Calculated properties

| Formula | Space group | Method | Result | expt. |
|---|---|---|---|---|
| monoclinic NaPt₂AlO₆ | C2/m | r2SCAN+rVV10 | Debye velocity v_D 2.27 km/s; highest acoustic velocity v_max over all propagation directions 6.70 km/s; slowest speed of sound in any crystal direction 1.35 km/s; acoustic impedance Z (polycrystal) 30.3 MRayl; κ_min (Cahill, 300 K) 0.88 W m-1 K-1 | - |
| FeSi-type osmium monosilicide | P2₁3 | r2SCAN meta-GGA | mean atomic volume 13.5 Å³ per atom | volume = 13.22 Å³/atom (diffraction) |
| tetragonal Ti₂CuAl₅ | P4/mmm | r2SCAN meta-GGA | mean atomic volume 14.9 Å³ per atom | - |
| Heusler Ru₂NbSn | - | DFT (PBE) | mass density 10.52 g/cc; decomposition energy (negative if stable) -38 meV per atom; cohesive energy 6.13 eV atom⁻¹; D(E_F) 1.27 per eV per atom | - |
| Mo2NiRuP2 | P-62m | r2SCAN meta-GGA | mean atomic volume 12.8 Å³ per atom | - |
| calcite-type iron borate | - | HSE06 hybrid DFT | calculated E_g (direct) 3.72 eV | - |
| orthorhombic LiYSiSe₄ | Ama2 | G0W0@r2SCAN | lowest direct E_g^QP (G0W0 from r2SCAN) 3.03 eV; offset of the smallest direct gap above the band gap in G0W0 starting from r2SCAN 0.00 eV | - |
| cubic NiCrF₆ | Pn3̄ | HSE06 hybrid DFT | mean atomic volume 12.9 Å³ per atom | - |
| monoclinic Mg(HSO₄)₂·H₂O | P2/c | DD-r2SCANH | calculated bandgap 10.77 eV | - |
| hexagonal LaZrSbO₆ | P6₃22 | r2SCAN meta-GGA | mass density 5.66 g/cc; decomposition energy (negative if stable) 56 meV per atom; cohesive energy 6.16 eV atom⁻¹ | - |
| tetragonal Sr₃FeO₄Cl | P4/nmm | r2SCAN meta-GGA | mass density 4.73 g/cc; decomposition energy (negative if stable) 21 meV per atom; cohesive energy 5.21 eV atom⁻¹ | - |
| rhombohedral Fe₂CrVO₆ | R3 | r2SCAN meta-GGA | decomposition energy (negative if stable) 11 meV per atom | - |